DFT results

When a (100)-oriented surface of Zr3Ga3Al [C2/m, no. 12] (9.7 Å slab) is calculated with DFT-r2SCAN, the work function φ is 3.75 eV. We ran DFT-r2SCAN on Sn substituting for Pt (site 3 of 3) in Pt3Al [P4/mbm] (1 in 24) (remark: doubtful: a label or description may not fit the structure that was computed) and found that its doped-site bond distance d_avg, averaged over the 12 nearest neighbours is 2.830 Å. We ran mBJ on N_O (site 3 of 3) in MgLa2HfO6 [P2_1/c, no. 14] (8.33% N substitution) (remark: doubtful) and found that its calculated largest spacing between adjacent energy levels near the Fermi level is 2.759 eV. We ran DFT-PBEsol on the (010) surface of PdGaF6 [P-1] (7.5 Å film) and found that its E_surf is 0.45 J/m2. When the (110) surface of SrCa2Zn3 [P4/mmm] (10.4 Å film) is calculated with DFT-HSE06 (remark: doubtful: it includes the strain energy of another functional's geometry), the E_surf is 0.62 J/m2. We ran DFT-r2SCAN on Ti2CO [I4_1/amd, no. 141] and found that its formation energy per atom is -1.97 eV atom⁻¹. When neutral V_Li (site 2 of 3) in Li5CuO4 [C2/m, no. 12] (40-atom cell, chemical potentials of the pure elements) is calculated with DFT-PBEsol, the energy of formation is 3.83 eV. When Re substituting for Ni in hcp Ni [P63/mmc] (1 in 36) is calculated with DFT-PBEsol, the density of states within about 0.4 eV of the Fermi energy is 1.631 states/eV per atom, the spin polarization near the Fermi level is -54.47 % and the maximum spin magnetic moment on a single atom is 0.657 Bohr magnetons. We ran vdW-DF3-opt1 on fluorite-type cobalt disilicide [Fm-3m, no. 225] and found that its density of states within about 0.4 eV of the Fermi energy is 0.354 states/eV per atom. We ran DFT-HSE06 on a (110)-oriented surface of Sc5S2 [C2/c, no. 15] (11.0 Å slab) and found that its calculated electronic band gap is 0.00 eV. We ran MACE-MPA-0 (machine-learned potential) on V2Pt9Ga [P4/mmm] and found that its formation energy per atom is -0.46 eV atom⁻¹. Measurements on ZnSnO3 (R3c) find a = 5.262, c = 14.003 Å (powder). When LiNbO3-type zinc metastannate is calculated with DFT-PBEsol, the density ρ is 6.861 g cm⁻³, the mean nearest-neighbor separation is 2.007 Å, the a-axis lattice constant is 5.273 Å, the cell length c is 13.99 Å and the average bond length from Sn to its 3 closest atoms is 2.045 Å.